Crystal  Space group  Case  Functional  Result  experiment
gamma-cesium lead triiodide  -  +0.75% (001) biaxial strain  HSE06  cell parameter a 10.90 angstrom; lattice parameter b 4.897 angstrom; unit-cell edge length c 17.97 angstrom; mass per unit volume 4.994 g/cm3; average nearest-neighbor distance ⟨d_NN⟩ 3.345 angstrom; smallest first-neighbour distance of cesium 3.978 angstrom  CsPbI3 (Pnma): a = 10.455, b = 4.801, c = 17.773 Å (powder X-ray diffraction, on the paper's own axes)
Ca3OSi  Imma, #74  -1% strain applied along the [010] axis  HSE06  cell parameter a 6.664 angstrom; lattice parameter b 9.319 angstrom; unit-cell edge length c 6.692 angstrom; mass per unit volume 2.627 g/cm3; average nearest-neighbor distance ⟨d_NN⟩ 2.502 angstrom; smallest first-neighbour distance of silicon 3.090 angstrom  Ca3OSi (Imma): a = 6.668, b = 9.43, c = 6.668 Å (single crystal, 295 K, single-crystal XRD, on the paper's own axes)
Mo4SeTe7  P3m1, #156  -3.6% (0001) biaxial strain  r²SCAN+rVV10  cell parameter a 3.389 angstrom; unit-cell edge length c 28.67 angstrom; mass per unit volume 7.896 g/cm3; average nearest-neighbor distance ⟨d_NN⟩ 2.672 angstrom; smallest first-neighbour distance of tellurium 2.697 angstrom; d_max from Te to its first coordination shell 2.706 angstrom  -
SrAg2GeO4  I222  -  r²SCAN  cell parameter a 5.974 angstrom; lattice parameter b 6.029 angstrom; unit-cell edge length c 6.536 angstrom; mass per unit volume 6.207 g/cm3; average nearest-neighbor distance ⟨d_NN⟩ 2.002 angstrom  -
beryllium telluride  F-43m, #216  +0.8% (111) biaxial strain  HSE06  cell parameter a 5.654 angstrom; mass per unit volume 5.020 g/cm3; average nearest-neighbor distance ⟨d_NN⟩ 2.438 angstrom; smallest first-neighbour distance of beryllium 2.438 angstrom; d_max from Be to its first coordination shell 2.452 angstrom; lattice strain perpendicular to the (111) planes -0.301 %  unstrained BeTe (F-43m): density 5.09 g/cm³; unstrained BeTe (zincblende, F-43m): a = 5.63 Å
B1 yttrium nitride  -  -0.5% (111) biaxial strain  HSE06  cell parameter a 4.869 angstrom; mass per unit volume 5.922 g/cm3; average nearest-neighbor distance ⟨d_NN⟩ 2.435 angstrom; smallest first-neighbour distance of yttrium 2.435 angstrom; d_max from Y to its first coordination shell 2.435 angstrom; lattice strain perpendicular to the (111) planes 0.230 %  unstrained YN (Fm-3m): density 5.89 g/cm³ (X-ray density); unstrained YN (NaCl type, Fm-3m): a = 4.877 Å (296 K)
IrAl2  Fm-3m  +1% uniaxial strain along [111]  r²SCAN  cell parameter a 5.857 angstrom; mass per unit volume 8.140 g/cm3; average nearest-neighbor distance ⟨d_NN⟩ 2.533 angstrom; smallest first-neighbour distance of aluminum 2.533 angstrom; d_max from Al to its first coordination shell 2.546 angstrom; ⟨ε_⊥⟩ -0.348 %  -
Mn2Ge  P63/mmc  -2% uniaxial strain along [0001]  PBEsol  cell parameter a 4.122 angstrom; unit-cell edge length c 4.887 angstrom; mass per unit volume 8.428 g/cm3; average nearest-neighbor distance ⟨d_NN⟩ 2.401 angstrom; smallest first-neighbour distance of germanium 2.380 angstrom; d_max from Ge to its first coordination shell 2.675 angstrom  -
K2NiF4-type La2NiO4  -  -  HSE06  cell parameter a 5.482 angstrom; lattice parameter b 5.483 angstrom; unit-cell edge length c 12.46 angstrom; mass per unit volume 7.103 g/cm3; average nearest-neighbor distance ⟨d_NN⟩ 2.126 angstrom  a = 3.869, c = 12.646 Å (Ruddlesden-Popper type); La2NiO4 (Fmmm): density 7.02 g/cm³ (powder, 298 K, from literature cell parameters, X-ray density)
intermetallic AuIn2  Pnma, #62  -2% (010) biaxial strain  r²SCAN  cell parameter a 7.369 angstrom; lattice parameter b 4.303 angstrom; unit-cell edge length c 8.443 angstrom; mass per unit volume 10.58 g/cm3; average nearest-neighbor distance ⟨d_NN⟩ 2.798 angstrom; smallest first-neighbour distance of indium 2.739 angstrom  unstrained AuIn2 (Fm-3m): density 10.3 g/cm³
SrCa2MoN4 (strontium calcium molybdenum nitride)  Pmn2_1, #31  2 GPa  HSE06  cell parameter a 7.808 angstrom; lattice parameter b 6.434 angstrom; unit-cell edge length c 5.413 angstrom; mass per unit volume 3.905 g/cm3; average nearest-neighbor distance ⟨d_NN⟩ 2.022 angstrom; smallest first-neighbour distance of strontium 2.405 angstrom  -
AgCuAl2Te4 (silver copper aluminum telluride)  I-4, #82  -  PBEsol  cell parameter a 6.129 angstrom; unit-cell edge length c 12.08 angstrom; mass per unit volume 5.384 g/cm3; average nearest-neighbor distance ⟨d_NN⟩ 2.604 angstrom  -
HfPdNi2Si4 (hafnium palladium nickel silicide)  Pm, #6  +1.2% strain applied along the [001] axis  PBEsol  cell parameter a 5.284 angstrom; lattice parameter b 3.649 angstrom; unit-cell edge length c 5.772 angstrom; mass per unit volume 7.863 g/cm3; average nearest-neighbor distance ⟨d_NN⟩ 2.356 angstrom; smallest first-neighbour distance of palladium 2.472 angstrom  -
CaBiO3 (calcium bismuth oxide)  R-3, #148  -  r²SCAN  cell parameter a 5.958 angstrom; unit-cell edge length c 14.75 angstrom; mass per unit volume 6.528 g/cm3; average nearest-neighbor distance ⟨d_NN⟩ 2.187 angstrom  -
IrSn4  Ccce  -  r²SCAN  cell parameter a 6.351 angstrom; lattice parameter b 11.61 angstrom; unit-cell edge length c 6.304 angstrom; mass per unit volume 9.535 g/cm3; average nearest-neighbor distance ⟨d_NN⟩ 2.761 angstrom; smallest first-neighbour distance of iridium 2.761 angstrom  -
intermetallic Fe7Pt2Ni5  P4/mmm, #123  -  PBEsol  cell parameter a 2.568 angstrom; unit-cell edge length c 24.84 angstrom; mass per unit volume 10.90 g/cm3; average nearest-neighbor distance ⟨d_NN⟩ 2.501 angstrom  -
Pb2Sn6Se7S  Cm  -  HSE06  cell parameter a 12.87 angstrom; lattice parameter b 8.483 angstrom; unit-cell edge length c 8.721 angstrom; mass per unit volume 6.399 g/cm3; average nearest-neighbor distance ⟨d_NN⟩ 2.711 angstrom; β (conventional cell) 111.1 °  -
intermetallic MnCo2Zn3  Cmmm, #65  -  PBEsol  cell parameter a 3.622 angstrom; lattice parameter b 10.84 angstrom; unit-cell edge length c 3.661 angstrom; mass per unit volume 8.522 g/cm3; average nearest-neighbor distance ⟨d_NN⟩ 2.542 angstrom  -
S6Se2VW3  P3m1, #156  1 GPa  r²SCAN+D3(BJ)  cell parameter a 3.191 angstrom; unit-cell edge length c 24.60 angstrom; mass per unit volume 7.295 g/cm3; average nearest-neighbor distance ⟨d_NN⟩ 2.408 angstrom; smallest first-neighbour distance of sulfur 2.332 angstrom; d_max from S to its first coordination shell 2.409 angstrom  -
intermetallic WCo2Rh  I4/mmm, #139  5 GPa  PBEsol  cell parameter a 4.257 angstrom; unit-cell edge length c 5.355 angstrom; mass per unit volume 13.85 g/cm3; average nearest-neighbor distance ⟨d_NN⟩ 2.514 angstrom; ⟨d⟩ from the Rh site to its 14 NNs 2.679 angstrom  -
Zn2STe  R3m  -  PBEsol  cell parameter a 4.047 angstrom; unit-cell edge length c 19.86 angstrom; mass per unit volume 5.137 g/cm3; average nearest-neighbor distance ⟨d_NN⟩ 2.400 angstrom  -
CdMnSe2 (cadmium manganese selenide)  Cm, #8  +0.8% (001) biaxial strain  r²SCAN  cell parameter a 7.383 angstrom; lattice parameter b 4.293 angstrom; unit-cell edge length c 7.307 angstrom; mass per unit volume 4.953 g/cm3; average nearest-neighbor distance ⟨d_NN⟩ 2.572 angstrom; smallest first-neighbour distance of manganese 2.540 angstrom  -
intermetallic Ti5Pb3  P6_3/mcm, #193  +2.4% strain applied along the [0001] axis  r²SCAN  cell parameter a 8.143 angstrom; unit-cell edge length c 5.660 angstrom; mass per unit volume 8.798 g/cm3; average nearest-neighbor distance ⟨d_NN⟩ 2.792 angstrom; smallest first-neighbour distance of lead 2.779 angstrom; d_max from Pb to its first coordination shell 3.352 angstrom  -
BiO7SbSi2  C2, #5  -  r²SCAN  cell parameter a 7.002 angstrom; lattice parameter b 9.259 angstrom; unit-cell edge length c 4.654 angstrom; mass per unit volume 5.567 g/cm3; average nearest-neighbor distance ⟨d_NN⟩ 1.731 angstrom; β (conventional cell) 99.51 °  -
hcp copper  P6_3/mmc, #194  -  r²SCAN  cell parameter a 2.535 angstrom; unit-cell edge length c 4.134 angstrom; mass per unit volume 9.178 g/cm3; average nearest-neighbor distance ⟨d_NN⟩ 2.532 angstrom  Cu (Fm-3m): density 8900 kg/m³ (300 K)
dolomite (C2CaMgO6)  -  -  r²SCAN  cell parameter a 4.810 angstrom; unit-cell edge length c 15.94 angstrom; mass per unit volume 2.877 g/cm3; average nearest-neighbor distance ⟨d_NN⟩ 1.474 angstrom  a = 4.809, c = 16.02 Å (dolomite, powder XRD), density 2.872 g/cm³ (dolomite, 298 K)
intermetallic Y5Cu4Ga  P4/mmm, #123  2 GPa  r²SCAN  cell parameter a 3.453 angstrom; unit-cell edge length c 17.32 angstrom; mass per unit volume 6.179 g/cm3; average nearest-neighbor distance ⟨d_NN⟩ 2.984 angstrom; smallest first-neighbour distance of yttrium 2.972 angstrom; d_max from Y to its first coordination shell 3.650 angstrom  -
MnTiF6  Fm-3m  -  PBEsol  cell parameter a 7.904 angstrom; mass per unit volume 2.917 g/cm3; average nearest-neighbor distance ⟨d_NN⟩ 1.901 angstrom  MnTiF6 (VF3 type, R-3c): density 3.09 g/cm³ (powder, X-ray density)
half-Heusler GePtTi  F-43m, #216  -  HSE06  cell parameter a 5.930 angstrom; mass per unit volume 10.05 g/cm3; average nearest-neighbor distance ⟨d_NN⟩ 2.568 angstrom; smallest first-neighbour distance of germanium 2.568 angstrom; d_max from Ge to its first coordination shell 2.568 angstrom  a = 5.935 Å (powder, diffraction)
Hf2RuAl3  P63/mmc  -  r²SCAN  cell parameter a 5.233 angstrom; unit-cell edge length c 8.444 angstrom; mass per unit volume 8.940 g/cm3; average nearest-neighbor distance ⟨d_NN⟩ 2.729 angstrom  -
intermetallic Ni5In3  Cmmm, #65  -0.8% (010) biaxial strain  r²SCAN  cell parameter a 6.923 angstrom; lattice parameter b 8.073 angstrom; unit-cell edge length c 3.954 angstrom; mass per unit volume 9.587 g/cm3; average nearest-neighbor distance ⟨d_NN⟩ 2.591 angstrom; smallest first-neighbour distance of nickel 2.558 angstrom  -
SrPbHf2O6  Imm2  -  HSE06  cell parameter a 5.786 angstrom; lattice parameter b 8.121 angstrom; unit-cell edge length c 5.813 angstrom; mass per unit volume 9.091 g/cm3; average nearest-neighbor distance ⟨d_NN⟩ 2.164 angstrom; smallest first-neighbour distance of oxygen 2.066 angstrom  -